Simulation summary

- KBiCl6 (potassium bismuth chloride) in R-3m: HSE06 ΔEf -0.89 eV/atom
- Nb5Se3S in Cm: LDA (remark: doubtful: it includes the strain energy of another functional's geometry) ΔEf -0.85 eV/atom
- Fe-Co-Zn compound Fe2Co3Zn in P-3m1: MACE-MPA-0 (machine-learned potential) ΔEf -0.05 eV/atom
- CdSnZnSe3 (cadmium tin zinc selenide) in P3m1: PBEsol ΔEf -0.44 eV/atom
- KLiMnCl6 (potassium lithium manganese chloride) in P312: SCAN+rVV10 (remark: doubtful: it includes the strain energy of another functional's geometry) ΔEf -1.65 eV/atom
- Mn6Bi2P (manganese bismuth phosphide) in P-62m, FM state: optB88-vdW (remark: doubtful: it includes the strain energy of another functional's geometry) ΔEf 0.18 eV/atom
- Hf-Nb-In compound Hf2NbIn in Cmcm: PBEsol ΔEf -0.14 eV/atom
- SrBa2Na3AsSb2 in Amm2: LDA (remark: doubtful: it includes the strain energy of another functional's geometry) ΔEf -0.95 eV/atom
- La2Hf2O5Se2 in I4/mmm: AM05 (remark: doubtful: it includes the strain energy of another functional's geometry) ΔEf -3.09 eV/atom
- Sn2Cd6Se6TeS in Imm2: r²SCAN ΔEf -0.55 eV/atom
- Nb-V-Rh-Ni compound Nb5VRhNi in Pmm2: HSE06 ΔEf -0.19 eV/atom
- SiS2 in P6322: r²SCAN+D3(BJ) ΔEf -0.51 eV/atom; vs experimental value: SiS2 (Ibam): formation enthalpy = -250 kJ/mol (298 K, thermochemical tables)
- Pd-Cu-Sn compound PdCu2Sn4 in C2/m: PBEsol ΔEf -0.20 eV/atom
- Fe-Pt-Ag-Ga compound FePt4AgGa2 in P4/mmm: r²SCAN (remark: not the ground state; doubtful: it includes the strain energy of another functional's geometry) ΔEf -0.41 eV/atom
- Mg7P3 in P63mc: PBEsol ΔEf -0.36 eV/atom
- Nb-Cu compound Nb3Cu4 in I4/mmm: LDA ΔEf 0.17 eV/atom
- Sc3Ni2Ag in P4/mmm: mBEEF ΔEf -0.48 eV/atom
- CaNb2O6 (calcium niobium oxide) in P4/mmm: LDA (remark: doubtful: it includes the strain energy of another functional's geometry) ΔEf -3.22 eV/atom; vs experimental value: CaNb2O6 (Pbcn): formation enthalpy = -2664 kJ/mol (powder, 298.15 K)
- PbO2 (lead oxide) in I4_1/amd: PBEsol ΔEf -0.86 eV/atom; vs experimental value: PbO2 (plattnerite, P42/mnm): formation enthalpy = -277.4 kJ/mol (298.15 K)
- AuAg4 in I4/m: LDA (remark: doubtful: it includes the strain energy of another functional's geometry) ΔEf 0.00 eV/atom
- TaMoCr2C2 (tantalum molybdenum chromium carbide) in Pm: LDA ΔEf -0.23 eV/atom
- Mo-Al compound MoAl5 in R32: LAK (remark: doubtful: it includes the strain energy of another functional's geometry) ΔEf -0.27 eV/atom
- TaZrSTe3 in P3m1: optB88-vdW ΔEf -0.81 eV/atom
- Sn4AgAuPtCo in Cm: PET-OMat-S (machine-learned potential) ΔEf -0.19 eV/atom
- Ga2MgSiAs4 in Ama2: HSE06 ΔEf -0.39 eV/atom
- SnSrCs2GeS4 in Cm: SevenNet-0 (machine-learned potential) ΔEf -1.09 eV/atom
- VMo2C2 in R-3m: AM05 (remark: doubtful: it includes the strain energy of another functional's geometry) ΔEf -0.28 eV/atom
- Cu-In compound Cu3In in Fm-3m: AM05 ΔEf 0.03 eV/atom
- CaSrSc4O8 in P-31m: HSE06 ΔEf -3.24 eV/atom
- MgCdSn4O6 (magnesium cadmium tin oxide) in Pm: MACE-MPA-0+D3(BJ) (machine-learned potential) ΔEf -1.54 eV/atom
- Ca2TaPt4Si3 (calcium tantalum platinum silicide) in P-4m2: PET-OMat-S (machine-learned potential) ΔEf -0.85 eV/atom
- Fe-Co-Au compound FeCo3Au3 in Cm: MACE-MPA-0 (machine-learned potential) ΔEf 0.16 eV/atom